Simulation summary

Compound & Symmetry & Case & experiment & Method & Remark & Result \\
\hline
stannite Cu$_2$CdSiTe$_4$ & - & Bi substituting for Cd (Bi$_\text{Cd}$), 1 in every 4 substituted & - & DFT-HSE06 & - & calculated largest gap near E$_F$ 0.210 eV; calculated energy separation between the highest filled and lowest empty states 0.000 eV \\
beta-bismuth orthotantalate & - & La substituting for Ta (La$_\text{Ta}$) (site 1 of 2), 1 in every 4 substituted & undoped BiTaO4 (P-1): band gap = 2.77 eV (powder, UV-visible diffuse reflectance) & DFT-r2SCAN & - & calculated largest gap near E$_F$ 1.922 eV; calculated energy separation between the highest filled and lowest empty states 1.509 eV \\
silicon dioxide & Cmc2$_1$ & S substituting for O (S$_\text{O}$) (site 5 of 5), doped with 3.12% sulfur & undoped SiO2 (phase not stated): band gap = 8.8 eV (approximate value) & DFT-HSE06 & - & calculated largest gap near E$_F$ 6.051 eV; calculated energy separation between the highest filled and lowest empty states 6.051 eV \\
Al$_2$BP$_3$ & Cm & neutral Al on the P site (Al$_\text{P}$) (site 2 of 6), 72-atom host supercell & - & SCAN & - & calculated largest gap near E$_F$ 0.528 eV; calculated energy separation between the highest filled and lowest empty states 0.528 eV \\
wurtzite-stannite Ag$_2$HgSnSe$_4$ & - & - & - & DFT-HSE06 & - & calculated largest gap near E$_F$ 0.440 eV; calculated energy separation between the highest filled and lowest empty states 0.440 eV \\
HgMnO3 & R-3 & neutral Hg-on-Mn antisite, 40-atom cell & - & PBE0 & doubtful & calculated largest gap near E$_F$ 1.862 eV \\
W3MoSe5Te3 & P1 & neutral Se-on-Te antisite (next to 3 W), 24-atom cell & - & DFT-HSE06 & - & calculated largest gap near E$_F$ 1.361 eV; calculated energy separation between the highest filled and lowest empty states 1.361 eV \\
MgTiNi$_2$Sb$_2$ & I-42d & Te substituting for Sb (Te$_\text{Sb}$), doped with 12.5% tellurium & undoped MgTiNi2Sb2 (alloy, F-43m): band gap = 0.22 eV (thermal activation of electrical conductivity) & DFT-r2SCAN & - & calculated largest gap near E$_F$ 0.446 eV; calculated energy separation between the highest filled and lowest empty states 0.000 eV \\
KTlS & P2$_1$/m & - & - & DFT-HSE06 & - & calculated largest gap near E$_F$ 2.210 eV; calculated energy separation between the highest filled and lowest empty states 2.210 eV \\
wurtzite cadmium(II) sulfide & P6$_3$mc & - & band gap = 2.5 eV (298 K) & DFT (LDA) & - & calculated largest gap near E$_F$ 0.844 eV; calculated energy separation between the highest filled and lowest empty states 0.844 eV \\
BaAl$_4$Se$_7$ & Pc & - & - & DFT-HSE06 & - & calculated largest gap near E$_F$ 3.515 eV; calculated energy separation between the highest filled and lowest empty states 3.515 eV \\
Cd$_6$Zn$_2$SSe$_7$ & P3m1 & - & - & r2SCAN+D3(BJ)-ATM & - & calculated largest gap near E$_F$ 1.166 eV; calculated energy separation between the highest filled and lowest empty states 1.166 eV \\